compound	space group	case	functional	result	expt.
Bi2Te3	R-3m	sheet, 2 layers	revPBE+D3(BJ)	average electron effective mass 0.09 mₑ	-
Ge2Si5	Imma	-	GGA-PBE	cell parameter a 3.921 Å; length of lattice vector b 27.45 Å; c 5.539 Å	-
CdCl2	R-3m	-	DFT-LDA	calculated direct band gap 3.348 eV	band gap = 6.4 eV (single crystal, near-normal-incidence reflectance)
Cd₃Se₂Te (112̄0) surface	P3m1	6.7 Å slab	HSE06@PBE	calculated energy gap 2.1 eV	-
scrutinyite-type SnO₂ (100) surface	-	9.6 Å slab	HSE06@PBE	electron affinity χ 6.8 eV	SnO2 (P42/mnm): electron affinity = 4.8 eV
NaGa3	Fm-3m	-	GGA-PBE	calculated density 4.797 g/cm³; mean distance to the closest neighbouring atom 2.966 Å; cell parameter a 6.850 Å; mean Ga–neighbor distance (8 nearest neighbors) 2.966 Å	-
SrPb	Cmcm	-	GGA-PBE	volume 37 A^3/atom	volume = 35.66 Å³/atom (diffraction)
Ta₃CrTe₇Se	-	ultrathin sheet	GGA-PBE	density of states N(E) averaged over approximately EF ± 0.4 eV 0.402 states/eV per atom; spin polarization near the Fermi level 14.35 %; highest spin magnetic moment among all atomic sites 2.221 μB	-